First-principles data

Compound, Symmetry, System, Functional, Remark, Result, experiment
tetragonal BaMgSi3, No. 119, -, PBEsol, -, "density of states within about 0.2 eV of the Fermi energy 0.333 states/eV per atom; unscreened plasma energy averaged over polarisation directions 4.424 eV; intraband plasma energy for polarisation parallel to the basal plane 4.426 eV; ħω_p,c 4.420 eV; direction-averaged ρλ 18.93 10⁻¹⁶ Ω m²; ρ0λ within the basal plane 18.61 10⁻¹⁶ Ω m²", -
rhombohedral InS, No. 166, -, vdW-DF3-opt2, -, V/N 26.5 A^3/atom, InS (Pnnm): volume 23.29 Å³/atom (diffraction)
orthorhombic VWRhPt, No. 47, -, r2SCAN, -, density of states within about 0.2 eV of the Fermi energy 0.516 states/eV per atom; average vF 6.012 10⁵ m/s; unscreened plasma energy averaged over polarisation directions 6.163 eV; direction-averaged ρλ 8.759 10⁻¹⁶ Ω m², -
Ti2PtCuIn2, P-6m2, -, PBEsol, -, "ρ0λ within the basal plane 24.17 10⁻¹⁶ Ω m²; bulk resistivity × MFP, c direction 5.027 10⁻¹⁶ Ω m²; Voigt-Reuss-Hill Poisson ratio ν_VRH 0.344; speed of sound (longitudinal, polycrystalline) 4.590 km s⁻¹; transverse sound velocity vt of the polycrystalline aggregate 2.236 km s⁻¹; Debye temperature derived from elastic moduli 293.0 K", -
HfPdTe4, P-3m1, -, rSCAN, -, V/N 29.6 A^3/atom, -
ZrNbSn2Sb2, P4mm, on the lattice of ZrNbGe2Sb2, r2SCAN, -, density of states within about 0.2 eV of the Fermi energy 0.274 states/eV per atom, -
hexagonal ZrAuAl, No. 194, -3% [11-20] uniaxial strain, PET-OMAD-S (machine-learned potential), without LO-TO splitting, highest-frequency Γ mode without LO–TO splitting 350 cm⁻¹, -
rhombohedral Hf2AlN, No. 166, -, SevenNet-0 (machine-learned potential), -, ΔEf -1.13 eV atom⁻¹, -
As2Se3, P-3m1, +2.4% biaxial strain in the (0001) plane, optB86b-vdW, -, V/N 24.2 A^3/atom, unstrained As2Se3 (P21/c): volume 25.62 Å³/atom (diffraction)
cubic IrCu3, No. 221, -, LDA, -, V/N 11.7 A^3/atom, -
Ga4SiGeSe2, I-4, -, PBEsol+D3(BJ), -, calculated electronic band gap 0.79 eV, -
TaGeSi, C2/c, -, r²SCAN+SOC, -, V/N 15.4 A^3/atom, -
orthorhombic PdAs2, No. 58, -, r2SCAN, -, dimensionless electron–phonon coupling λel-ph 0.202; conduction-electron mean free path at 300 K 17.98 nm, -
cubic Cs2CdSnBr6, No. 225, -, PBEsol+D3, -, V/N 34.9 A^3/atom, -
trigonal In5GaP4As2, No. 156, -, PET-MAD-S 1.6 (machine-learned potential), without LO-TO splitting, highest-frequency Γ mode without LO–TO splitting 354 cm⁻¹, -
monoclinic Ba2TcH7, No. 8, -, HSE06, without LO-TO splitting, highest-frequency Γ mode without LO–TO splitting 1951 cm⁻¹, -
trigonal ZrSiC2, No. 156, "(0001)-plane biaxial strain: +2.4%, cell clamped out of plane", QSGW, -, calculated smallest valence-to-conduction band gap at the same k-point 1.562 eV, -
monoclinic Fe2CoNi3, No. 10, lattice fixed to that of Fe2CoPt3, HSE12s, -, calculated electronic band gap 0.00 eV, -
Nb3W5, Im-3m, on the lattice of V3W5, rMS-RPBEl, -, density of states within about 0.2 eV of the Fermi energy 0.414 states/eV per atom, -
rhombohedral Ti2Ru3Sb2, No. 160, -, PBEsol, doubtful, static dielectric constant ε0 51.0, -
cubic Bi12SnO20, No. 197, -2.4% [111] uniaxial strain, r2SCAN, -, calculated electronic band gap 2.82 eV, "unstrained Bi12SnO20 (I23): band gap 2.86 eV (powder, 295 K, diffuse reflectance)"
Ba2CuZn, R3m, -, vdW-DF, -, V/N 37.8 A^3/atom, -
CaSbO2Cl, P21/m, -, r²SCAN+D3(BJ), -, reciprocal of the direction-averaged inverse hole effective mass 1.192 m_0, -
tetragonal Ti2MoZn3, No. 123, -, SevenNet-0 (machine-learned potential), -, lowest zone-center optical phonon frequency (negative if imaginary) 63.91 cm⁻¹, -